| crystal | symmetry | expt. | method | remark | theoretical band gap [eV] |
|---|---|---|---|---|---|
| AgZnInTe3 | Cm | - | HSEsol | - | 0.98 |
| C₂N₂Se | Cmce, No. 64 | - | r²SCAN+rVV10 | - | 3.92 |
| KAg₂₃S₈F₈ | P1, No. 1 | - | evGW0 | - | 1.32 |
| Ag₂MgSiTe₄ | I4̄, No. 82 | - | DD-r²SCANH with spin-orbit coupling | - | 1.77 |
| chalcopyrite MgSiAs2 | I-42d | band gap = 1.83 eV | an optimally tuned hybrid with spin-orbit coupling | - | 1.97 |
| kesterite Ag₂ZnSnTe₄ | - | - | HSE06 | - | 0.88 |
| Ga4Se3S | P-6m2 | - | HSE06+D3 | - | 1.84 |
| Y4AgTe | P21/m | - | HSE06 | - | 0.00 |
| Cu₂CdSnSe₃S | Cm, No. 8 | - | HSE06 | - | 0.82 |
| Ba₃Sr₄O₇ | Immm, No. 71 | - | HSE06 | - | 3.83 |
| Nd3AgSiS7 | P63 | - | HSE06 | 4f levels left out | 2.59 |
| LuAlO3 | Pnma | - | an optimally tuned hybrid with spin-orbit coupling | - | 8.89 |
| α-V₂O₅ | - | optical gap = 2.2 eV (orthorhombic, single crystal, optical absorption edge) | r²SCAN+U | - | 2.31 |
| Ta₁₁VN₁₂ | R32, No. 155 | - | LDA | - | 0.00 |
| Ag₂HgSiTeSe₃ | P1, No. 1 | - | HSE06 | - | 1.58 |
| Mo₃ReSb₄O₄F₃₆ | P1, No. 1 | - | HSE06 | - | 2.56 |
| Mg₃TeO₆ | R3̄, No. 148 | - | HSE06 | - | 5.18 |
| Ba₂GaGeP | P2₁/m, No. 11 | - | HSE06 | - | 0.32 |
| Ba₃ZnTiWO₉ | P3m1, No. 156 | - | HSE06 | - | 4.39 |
| Mg₂GeSiN₄ | Pmn2₁, No. 31 | - | r²SCANh | - | 3.91 |
| Ca4GeSiO8 | F-43m | - | HSE06 | - | 4.04 |
| Y3AlO6 | R-3 | - | HSE06 | - | 6.39 |
| BiAl2S4 | P4/nnc | - | HSE06 | - | 3.36 |
| Bi(N₃)₃ | P1̄, No. 2 | - | HSE06+D3 | - | 3.30 |